Simulation summary

rVV10 gives an atomically thin sheet of SnCuO2 (P4mm) (2 ML) a computed energy band gap of 0.00 eV.
HSE06 predicts that KNaAl2Te4 (I422) has a computed energy band gap of 2.19 eV.
LDA (VWN) gives the (111) surface of NiSi2 (Fm-3m) (15.7 Å film) a computed energy band gap of 0.00 eV.
HSE06@PBE predicts that an atomically thin sheet of AlIn2Se2S has a computed energy band gap of 2.65 eV.
HSE06@PBE predicts that Li4H8O4IBr2Cl (Pm) has a computed energy band gap of 5.32 eV.
r2SCAN predicts that K2Pb2Si2O7 (P-3) has a computed energy band gap of 3.52 eV.
HSE06@PBE predicts that CuAu-ordered Ga2AsP (P-4m2) has a computed energy band gap of 1.57 eV. In experiments on Ga2AsP (alloy, F-43m), the band gap is 2.0 eV (300 K).
r2SCAN predicts that Hg2Zn3S4Se (R3m) has a computed energy band gap of 0.69 eV.